Calculated properties

(11-20) rhombohedral C1 Ga2 S1 surface (R3m), 5.3 Å thick by PBE → E_vac − E_VBM 4.9 eV
Ti2CN (R-3m), neutral Ti vacancy, 28-atom cell by r²SCAN → average DOS within approximately ±0.4 eV of the Fermi level 0.196 states/eV per atom
trigonal Pd1 Se1 Te1 (P3m1), point defect P_Se, doped with 11.1% phosphorus by PBEsol → unit-cell edge length a 3.900 angstrom, c 4.830 angstrom, average distance from the dopant site to its 3 nearest neighbors 2.447 angstrom, relative change in volume per atom -1.283 %
orthorhombic Al3 P1 Sb2 (Imm2) by PBEsol → atomic volume 26 Å^3/atom
orthorhombic Al2 In3 P5 (Imm2), neutral point defect Cu_i, 30-atom cell, chemical potentials of the pure elements by MACE-MPA-0 (machine-learned potential) → E_f 1.3 eV
TiSTe (P3m1), sheet, 1 layer by PBE (remark: doubtful) → work function φ 5.3 eV
In3GaN4 (R3m), (11-20) surface, 3.4 Å film by r²SCAN (remark: doubtful: it includes the strain energy of another functional's geometry) → surface energy σ 1.2 J m⁻²
trigonal Hf3 O2 Zr3 (P321) by MACE-MPA-0 (machine-learned potential) → formation energy from the elements -1.4 eV/atom
orthorhombic Bi2 O2 S1 (Fmmm), neutral point defect V_O, 25-atom cell, chemical potentials of the pure elements by r²SCAN (remark: doubtful: the cell isn't fully relaxed) → E_f 3.7 eV
Be2Ge2As3P (Pm) by AM05 (remark: doubtful: it includes the strain energy of another functional's geometry) → ΔH_mix relative to BeGeAs2 (R3m) and BeGeP2 (R3m) 1.939 meV atom⁻¹
(10-10) trigonal Mg2 S3 Sn1 surface (P-3m1), 9.8 Å thick by PBEsol → surface energy σ 0.8 J m⁻²
NbMo (Cmmm), (100) surface, 9.7 Å film by PBEsol → average DOS within approximately ±0.2 eV of the Fermi level 1.313 states/eV per atom
Ti2VC3 (Immm), (001) surface, 9.0 Å film by r²SCAN → average DOS within approximately ±0.2 eV of the Fermi level 0.399 states/eV per atom
(110) cubic Ca1 Cl2 surface (Fm-3m), 9.4 Å thick by PBE → theoretical E_gap 4.6 eV [measured: bulk Ca1 Cl2 (Pnnm): band gap 10.5 eV (single crystal, XPS and quantum yield)]
(001) B1 RbCl surface, 19.6 Å thick by PBEsol → E_vac − E_VBM 6.1 eV
cubic As3 Ga4 Sb1 (P-43m) by r²SCAN → GH 43.26 GPa, E_VRH 106.7 GPa, elastic constant C11 107.5 GPa, elastic constant C12 46.28 GPa, elastic constant C44 54.53 GPa, VRH Poisson's ratio 0.233
TaN (P-62m), (10-10) surface, 11.9 Å film by PBE → average DOS within approximately ±0.2 eV of the Fermi level 0.325 states/eV per atom
orthorhombic C3 Hf1 Ta2 (Immm), neutral point defect V_Ta, 30-atom cell, chemical potentials of the pure elements by r²SCAN → E_f 5.0 eV
Fe1 Rh1, thin film exposing the (110) face, roughly 10 angstroms thick by PBE → average DOS within approximately ±0.2 eV of the Fermi level 0.820 states/eV per atom, spin polarisation of the electronic states near the Fermi level -63.86 %, max. atomic spin moment ms 3.233 μ_B
(001) cubic ScB12 surface, 7.4 Å thick by PET-MAD-S 1.6 (machine-learned potential) → surface energy σ 3.8 J m⁻²
(110) tetragonal Br1 N3 Sn1 Ti2 surface (P4/mmm), 6.5 Å thick by PET-OMat-S (machine-learned potential) → surface energy σ 0.1 J m⁻²
beta-GaSe (P6_3/mmc), two-dimensional crystal, layer count 2 by HSE06@PBE → theoretical minimum direct band gap 2.287 eV [measured: bulk GaSe (P63/mmc): smallest direct gap 1.97 eV (powder, diffuse reflectance)]
monoclinic Mo3 S4 Se1 Te1 (Cm), two-dimensional crystal, layer count 3 by PBE+D3(BJ) (remark: doubtful) → E_vac − E_VBM 4.2 eV
trigonal Al2 N3 Sc1 (P-3m1), point defect S_N (next to 1 Al and 4 Sc), substituted fraction x = 1/18 by SCAN (remark: doubtful: it includes the strain energy of another functional's geometry) → energy of substitution 3.8 eV
tetragonal Ge2 Hf1 O8 Zr1 (P422) by revTPSS (remark: doubtful) → hole eff. mass (directional harmonic avg.) 2.041 m_0
monoclinic Ge1 Ru2 Si1 (P2_1) by PET-OMat-S (machine-learned potential) → atomic volume 14 Å^3/atom
(311) fcc Cu surface, 4.3 Å thick by PBEsol → avg. NN distance rNN 2.424 angstrom, vertical distance between the film's topmost and bottommost nuclei 2.930 angstrom, shortest interatomic distance 2.424 angstrom
(11-20) rhombohedral Ga1 In1 O3 surface (R3c), 10.5 Å thick by PBEsol → theoretical minimum direct band gap 1.421 eV [measured: bulk Ga1 In1 O3 (β-Ga2O3 type, C2/m): band gap 3.3 eV (approximate)]
(11-20) rhombohedral Si1 Sn3 surface (R3m), hydrogen-terminated film, 4.5 Å thick by PBE → nucleus-to-nucleus film thickness excluding hydrogen atoms 2.293 angstrom, minimum pair distance r_min (H atoms omitted) 2.603 angstrom
(010) monoclinic Cu2SnS3 surface, 11.4 Å thick by PBE+D3 (remark: doubtful: the gap is so narrow that the bands may be crossed or inverted) → theoretical E_gap 0.1 eV
orthorhombic ZnGeN2 (Pna21), (010) surface, 13.0 Å film by PBE → E_vac − E_VBM 6.0 eV
rhombohedral Cl1 Cu3 S3 Te1 (R3m), point defect Br_Cl, substituted fraction x = 1/4 by PBEsol → energy of substitution 0.3 eV